Computed values

monoclinic SnWO$_5$ (Pm) by PBE → electron effective mass 0.57 m_e
trigonal K$_2$NaCl$_3$ (P-3m1), (0001) biaxial strain, ε = -1.5% by PBEsol → computed smallest direct gap 5.037 eV
cubic NaLaSn$_2$O$_6$ (Fm-3m) by r²SCAN → formation energy -2.3 eV/atom
orthorhombic PtCoSi$_2$ (Pmc2$_1$), [100] axis strained uniaxially by +2.4% by PET-OMat-S (machine-learned potential) → volume 14 Å³/atom
trigonal MnAs$_2$O$_6$ (P-31m) by revPBE → volume 11 Å³/atom
tetragonal germanous oxide (P4/nmm), pressure: 1 GPa by r2SCAN+rVV10 → volume 13 Å³/atom
NiFe (Fmmm), +2% uniaxial strain along [100] by PBEsol → density of states within about 0.2 eV of the Fermi level 0.942 states/eV per atom, spin polarisation near the Fermi level -54.11 %, largest spin moment on one atom 2.590 μB, energy relative to the unstrained cell 3.120 meV/atom, uniaxial stress, positive in tension 4.141 GPa [measured: unstrained NiFe (alloy, Fm-3m): ordered moment = 2.6 μB (for Fe, neutron diffuse scattering)]
trigonal BAlN$_2$ (P3m1) by PBEsol → density 3.334 g/cm³, mean distance to the nearest neighbour 1.649 Å, lattice constant a 2.846 Å, lattice constant c 18.69 Å, mean distance from the B site to its 4 nearest neighbours 1.676 Å
monoclinic CoNiO$_2$ (P2/m) by SevenNet-l3i5 (machine-learned potential) (remark: doubtful: it relaxed to a cell whose proportions differ from the given one's by over 8%) → volume 10 Å³/atom
half-Heusler YNiBi, (001) biaxial strain, ε = -3% by PBEsol → density 9.500 g/cm³, mean distance to the nearest neighbour 2.727 Å, shortest distance from Y to its first shell of neighbours 2.727 Å, longest distance from Y to its first shell of neighbours 2.727 Å, strain normal to the (001) plane 1.560 %
monoclinic Co$_3$PtNi$_8$ (C2/m) by MACE-MPA-0 (machine-learned potential) (remark: without LO-TO splitting) → highest zone-center phonon 276 cm-1
HfTiO4 (C2/m), +1.5% uniaxial strain along [010] by PBE → electron effective mass 0.84 m_e